{"compound": "Sb6STe8", "system": "sheet, +0.8% biaxial strain in its plane", "method": "HSE03", "conduction band minimum below the vacuum level [eV]": 4.37}
{"compound": "SiO2", "space_group": "P6322", "system": "(11-20) plane strained biaxially by +1.5%", "method": "DFT-PBE", "total energy per atom referenced to zero strain [meV atom⁻¹]": 4.028, "mean in-plane normal stress in the tension-positive convention [GPa]": 2.648}
{"compound": "TaNaO3", "space_group": "R-3", "method": "DFT-PBEsol", "E_form [eV per atom]": -2.70, "measured": "TaNaO3 (orthorhombic perovskite, Pnma): formation enthalpy = -1378 kJ/mol (powder, 298 K, oxide melt solution calorimetry with thermochemical cycle)"}
{"compound": "ScYO3", "space_group": "R3c", "method": "WC", "remark": "doubtful", "electron effective mass [m_0]": 2.03}
{"compound": "Al2Ga2GeO8", "space_group": "C2/m", "method": "MACE-MPA-0+D3(BJ) (machine-learned potential)", "minimum optical phonon frequency ω_min at the Γ point (imaginary modes negative) [cm⁻¹]": 144.1}
{"compound": "GeSn4C", "space_group": "P3m1", "method": "DFT-PBE", "theoretical electronic band gap [eV]": 0.00}
{"compound": "Al4SbAs3", "space_group": "Pmm2", "method": "PET-OMat-S (machine-learned potential)", "cell volume per atom [A^3/atom]": 25.1}
{"compound": "HgCd2MgSe4", "space_group": "Amm2", "method": "PET-MAD-S 1.6 (machine-learned potential)", "cell volume per atom [A^3/atom]": 28.4}
{"compound": "Ni4CoSi10", "space_group": "Immm", "system": "(100) plane strained biaxially by -1%", "method": "GFN1-xTB (tight binding)", "total energy per atom referenced to zero strain [meV atom⁻¹]": 1.190, "mean in-plane normal stress in the tension-positive convention [GPa]": -1.343}
{"compound": "In2ZnSiO6", "space_group": "R-3", "system": "(0001) plane strained biaxially by +1%", "method": "PET-MAD-S 1.6 (machine-learned potential)", "cell volume per atom [A^3/atom]": 10.5}
{"compound": "Hf3Ge3N8", "space_group": "R3", "method": "PET-MAD-S 1.6 (machine-learned potential)", "single-crystal elastic constant C44 [GPa]": 44.40, "VRH Poisson's ratio": 0.428, "longitudinal sound velocity v_l (polycrystalline) [km/s]": 4.932, "polycrystalline transverse sound velocity [km/s]": 1.750, "Debye temperature (elastic) [K]": 250.1}
{"compound": "WSiC2", "space_group": "P3m1", "system": "(0001) plane strained biaxially by -0.5%", "method": "PET-OMat-S (machine-learned potential)", "cell volume per atom [A^3/atom]": 11.6}
{"compound": "Al2Ag3Ni3", "space_group": "Pmm2", "system": "(001) plane strained biaxially by -1%", "method": "DFT-PBE", "electronic density of states near the Fermi level (within about 0.2 eV) [states/eV per atom]": 0.538, "total energy per atom referenced to zero strain [meV atom⁻¹]": 1.557, "mean in-plane normal stress in the tension-positive convention [GPa]": -1.764}
{"compound": "ScInO3", "space_group": "R32", "method": "DFT-PBEsol", "E_form [eV per atom]": -2.62}
{"compound": "NaInW2O8", "space_group": "P2/c", "system": "P2/c order with 100% unlike pairs", "method": "PBEsol0", "remark": "doubtful: it includes the strain energy of another functional's geometry", "total energy with respect to the P2/c configuration with 0% unlike-atom pairs [meV atom⁻¹]": 7.524}
{"compound": "ScYLa2O6", "space_group": "P3m1", "method": "DFT (r2SCAN)", "direction-averaged hole mass m_h (harmonic mean) [m_0]": 2.888}
{"compound": "Ca3SO6", "space_group": "P21/m", "system": "in the unit cell of Pb3SO6", "method": "HSE06@PBE", "theoretical electronic band gap [eV]": 3.97}
{"compound": "orthorhombic LuLaO3", "method": "HSE06@PBE", "remark": "doubtful", "theoretical electronic band gap [eV]": 7.52, "measured": "optical gap = 5.6 eV (at an unstated temperature, on a single crystal)"}
{"compound": "Pd3Co5Fe8", "space_group": "Cmm2", "method": "EAM (force field)", "remark": "doubtful: it relaxed to a cell whose proportions differ from the given one's by over 8%; without LO-TO splitting", "highest-frequency Γ mode without LO–TO splitting [cm⁻¹]": 314}
{"compound": "AlInN2", "space_group": "R3m", "method": "PET-MAD-S 1.6 (machine-learned potential)", "E_form [eV per atom]": -0.76}
{"compound": "CsCl-type AlIr", "method": "DFT-PBE", "average v_F [10⁵ m/s]": 4.352}
{"compound": "Sn2PbO3", "space_group": "P4/nmm", "system": "[001] axis strained uniaxially by -0.75%", "method": "DFT (LDA)", "cell volume per atom [A^3/atom]": 17.4}
{"compound": "CoSc3B2C2", "space_group": "Imm2", "system": "(010) plane strained biaxially by +1%", "method": "DFT-PBEsol", "electronic density of states near the Fermi level (within about 0.2 eV) [states/eV per atom]": 0.639, "total energy per atom referenced to zero strain [meV atom⁻¹]": 1.558, "mean in-plane normal stress in the tension-positive convention [GPa]": 2.165}
{"compound": "VTa3O10", "space_group": "Pm", "system": "(001) plane strained biaxially by +3%", "method": "PET-MAD-S 1.6 (machine-learned potential)", "cell volume per atom [A^3/atom]": 13.8}
{"compound": "MnTiBa2O6", "space_group": "P4/mmm", "method": "SevenNet-l3i5 (machine-learned potential)", "remark": "not the ground state", "single-crystal elastic constant C44 [GPa]": 100.9}
{"compound": "CuPt-ordered AlInP2", "space_group": "R3m", "method": "HSE06@PBE", "theoretical minimum direct energy gap [eV]": 2.166, "measured": "Al0.5In0.5P (alloy, F-43m): smallest direct gap = 2.61 eV (film, 6e+17 carriers per cm³, p-type cladding layer in laser structure, photoreflectance)"}
{"compound": "In7ScN8", "space_group": "C2/m", "system": "[001] axis strained uniaxially by -1%", "method": "GFN1-xTB (tight binding)", "cell volume per atom [A^3/atom]": 11.4}
{"compound": "Ti2WHfO8", "space_group": "Cm", "system": "[010] axis strained uniaxially by +3%", "method": "DFT (LDA)", "cell volume per atom [A^3/atom]": 12.5}
{"compound": "TiSTe", "system": "nanosheet", "method": "DFT-PBE", "remark": "without LO-TO splitting", "highest-frequency Γ mode without LO–TO splitting [cm⁻¹]": 345}
{"compound": "Zn4MgO5", "space_group": "R3m", "method": "DFT-PBE", "E_form [eV per atom]": -1.67}
{"compound": "rocksalt InN", "space_group": "Fm-3m", "method": "MS2", "remark": "doubtful: the gap is so narrow that the bands may be crossed or inverted", "theoretical minimum direct energy gap [eV]": 0.941, "measured": "InN (P63mc): band gap = 0.7 eV (300 K, direct)"}
{"compound": "ZrTiS4", "space_group": "P-3m1", "method": "PBE+D3(BJ)", "cell volume per atom [A^3/atom]": 19.9}